{"compound": "ordered Sn₀.₅Ge₀.₅", "space_group": "P3m1, no. 156", "method": "PBEsol", "a-axis length [Å]": 4.316, "unit-cell edge length c [Å]": 10.72, "calculated density [g/cm³]": 5.514, "average nearest-neighbour interatomic distance [Å]": 2.624, "d_min (non-H atoms only) [Å]": 2.588}
{"compound": "CsKH2F4", "space_group": "I422", "method": "r²SCAN", "ΔEf [eV per atom]": -2.38}
{"compound": "ordered Sn₀.₂₅Si₀.₂₅Ge₀.₅", "space_group": "R3m, no. 160", "method": "LDA", "a-axis length [Å]": 4.087, "unit-cell edge length c [Å]": 40.18}
{"compound": "cobalt sulfoantimonide", "space_group": "P2₁3, no. 198", "method": "revPBE", "calculated band-gap energy [eV]": 0.57, "measured": "CoSbS (Pbca): band gap 0.62 eV (single crystal, 10 K, absorption edge in optical conductivity)"}